First-principles data

TiMo in C2/m, No. 12 (+2.25% uniaxial strain along [001]) was studied in EAM (force field), where its energy relative to the unstrained structure equals 2.923 meV per atom and its σ_uniaxial (tensile > 0) equals 2.370 GPa. Within DFT (PBE), InSc3O6 in Cm, No. 8 is found to have a calculated minimum direct energy gap of 3.588 eV. Within DFT (r2SCAN), Sc2GaAlO6 in P-6m2 (-3.6% biaxial strain in the (0001) plane, other dimensions held) is found to have a harmonic average of the effective mass of holes over crystal directions of 1.246 mₑ, an energy relative to the unstrained structure of 48.07 meV per atom and an average in-plane stress (tensile positive) of -21.16 GPa. Within r2SCAN+rVV10, WMoSe2Te2 in P3m1 is found to have a softest optical mode frequency at q = 0 (negative if unstable) of 15.03 cm^-1. RbSrInP2 in P-4m2 was studied in DFT (PBEsol) (remark: doubtful), where its harmonic average of the effective mass of holes over crystal directions equals 3.709 mₑ. Sr2FeNbO6 in P4/mmm, No. 123 (on the lattice of Ba2FeNbO6) was studied in DFT (PBEsol), where its mean NN distance equals 2.125 Å and its ⟨d_NN⟩ (Sr site, 12-fold coordination) equals 2.855 Å. Hf2ZrVSe8 in P-3m1, No. 164 (+2% biaxial strain in the (0001) plane) was studied in revPBE, where its DOS near E_F (about ±0.4 eV) equals 0.325 states/eV per atom, its spin polarization near the Fermi level equals 60.24 % and its maximum spin magnetic moment on a single atom equals 1.616 Bohr magnetons. GaPO4 in I-4, No. 82 was studied in HSE06@PBE, where its calculated minimum direct energy gap equals 6.993 eV. In the lab, GaPO4 (P3121) shows a band gap of 7.1 eV.